At the DFT (r2SCAN) level, tetragonal MgRh2AgB [P4/mmm] shows an electronic density of states near the Fermi level (within about 0.2 eV) of 0.163 states/eV per atom, an unscreened plasma energy averaged over polarisation directions of 2.352 eV, a Drude plasma frequency for light polarized in the basal plane of 2.326 eV, an intraband plasma energy for polarisation parallel to the c axis of 2.402 eV, a ρ0λ averaged over transport directions of 46.49 10⁻¹⁶ Ω m² and a product of resistivity and electron mean free path in the ab plane of 52.09 10⁻¹⁶ Ω m². At the PBE0 level, trigonal LaInCN2O2 [P3m1] shows a theoretical minimum direct energy gap of 4.521 eV. At the DFT (PBEsol) level, orthorhombic Ga2TaAsO8 [Cmmm] (remark: doubtful) shows a mean clamped-ion dielectric constant of 5.125 and a static refractive index n(0) averaged over directions of 2.264. According to DFT (PBEsol), tetragonal Co2NbSi2 [I4/mmm] has a bulk modulus of 223 GPa. According to r²SCAN+rVV10, rhombohedral CsTl2BiF6 [R3] has an electron effective mass m* of 0.94 m_0. At the hybrid DFT (HSE06) level, orthorhombic AsPO4 [Cmcm] shows a theoretical minimum direct energy gap of 5.617 eV. According to SevenNet-0 (machine-learned potential), orthorhombic ZrGeO4 [Cmmm] (+1.6% biaxial strain in the (010) plane, other dimensions held) has a strain energy of 9.833 meV per atom and a mean in-plane stress σ∥ (positive = tensile) of 8.248 GPa. At the r²SCAN+D3(BJ)-ATM+SOC level, monoclinic Sc2AlGaN4 [C2/m] shows a theoretical band gap of 1.54 eV. At the DFT (PBEsol) level, Ba [Im-3m] (+3% biaxial strain in the (001) plane) shows an atomic volume of 59.6 Å3/atom. Experiment gives unstrained Ba (Im-3m) a volume of 62.50 Å³/atom (5 K, diffraction). According to DFT (r2SCAN), hexagonal CsLuSe2 [P6_3/mmc] has a total (electronic + ionic) dielectric constant of 11.5. According to DFT (r2SCAN), AlB4N5 [Imm2] (-1% biaxial strain in the (001) plane) has a longest B–neighbour distance in the first coordination sphere of 1.618 Å and a strain component in the direction normal to (001) of 0.617 %. At the rMS-RPBEl level, WP2 [C2/m] shows an atomic volume of 14.6 Å3/atom. As measured, it has a volume of 14.60 Å³/atom (diffraction). At the DFT (r2SCAN) level, Sc2NiAg [P4/mmm] shows a resistivity ρ at 300 K of 20.5 μΩ·cm. At the DFT (LDA) level, VFe [Pm-3m] shows a magnetic moment of 0.35 μB per atom. When it is measured, the saturation moment per atom is 0.41 μB (saturation magnetisation). At the LAK level, tetragonal Ba2Sc2O5 [P4/mmm] (at 6 GPa) shows an atomic volume of 15.5 Å3/atom. At the MS-PBEl level, orthorhombic Ta5V [Cmmm] (+0.75% biaxial strain in the (010) plane) shows an electronic density of states near the Fermi level (within about 0.2 eV) of 1.461 states/eV per atom. At the DFT (PBEsol) level, trigonal CsScBiH [P3m1] shows a lowest ω_opt(Γ) (< 0 if imaginary) of 47.42 1/cm, a mean clamped-ion dielectric constant of 6.729 and a static refractive index n(0) averaged over directions of 2.594. According to DFT (PBEsol), tetragonal Ba3Sc2S6 [I4/mmm] has a hole eff. mass (directional harmonic avg.) of 0.610 m_0, a G_Hill of 24.88 GPa, a polycrystalline Young's modulus (Hill) of 64.63 GPa, an elastic stiffness coefficient c11 of 94.15 GPa and an elastic stiffness coefficient c12 of 45.79 GPa. At the HSE12 level, B31 NiSi (+1% uniaxial strain along [100]) shows a theoretical band gap of 0.00 eV. In the lab, unstrained NiSi (Pnma) shows a band gap of 0 eV (a metal, no gap). At the DFT (PBEsol) level, Pt8NiAg [P2/m] shows an energy relative to the composition-weighted average of Pt4Ni and Pt4Ag in their R-3m forms of 27.21 meV per atom, a Poisson's ratio νH in the Hill approximation of 0.370, a longitudinal acoustic velocity (polycrystalline average) of 4.289 km/s, a S-wave velocity of the polycrystalline material of 1.946 km/s and a Debye temperature (elastic) of 266.2 K. According to r²SCAN+rVV10, tetragonal Ag2WS4 [I-42m] (+1% uniaxial strain along [100]) has a strain energy of 0.499 meV per atom and a uniaxial stress (tension positive) of 0.670 GPa. According to GW (G0W0 from r²SCAN), cubic TiAgIn [F-43m] (remark: doubtful: the gap is so narrow that the bands may be crossed or inverted) has a theoretical band gap of 0.12 eV. At the hybrid DFT (HSE06) level, tetragonal RhAg4 [I4/m] (+2.4% uniaxial strain along [001], other dimensions held) shows a lowest ω_opt(Γ) (< 0 if imaginary) of 97.90 1/cm. At the DFT (PBEsol) level, monoclinic Cs4Pt2S2TeSe [Cm] (at 6 GPa) (remark: doubtful) shows a total (electronic + ionic) dielectric constant of 9.6. At the hybrid DFT (HSE06) level, LiKMoSe4 [I-4] shows a theoretical band gap of 2.04 eV. At the DFT (PBEsol) level, BaPb4SnS6 [C2/m] (remark: doubtful) shows a total (electronic + ionic) dielectric constant of 152.8. At the DFT (PBEsol) level, orthorhombic SnGeO4 [Pmmm] (+3% uniaxial strain along [100]) shows a strain energy of 9.120 meV per atom and a uniaxial stress (tension positive) of 8.792 GPa. According to SevenNet-0 (machine-learned potential), Hf2VTiN4 [Pmm2] has an atomic volume of 10.5 Å3/atom. At the DFT (r2SCAN) level, cubic LiAsF6 [Fm-3m] shows an atomic volume of 13.2 Å3/atom. According to optB88-vdW, orthorhombic Cd2Hg2SSeTe2 [Amm2] has a highest Γ-point phonon frequency of the simulation cell of 231.0 1/cm and an energy relative to the composition-weighted average of Hg4SSeTe2 and Cd4SSeTe2 in their Amm2 forms of 1.992 meV per atom. At the DFT (r2SCAN) level, tetragonal AgCuCdSiSe4 [I-4] (remark: without LO-TO splitting) shows a highest phonon wavenumber at q = 0 (without LO–TO splitting) of 400 1/cm. According to DD-r²SCANH, orthorhombic AlPO4 [Cmcm] has a theoretical minimum direct energy gap of 9.598 eV.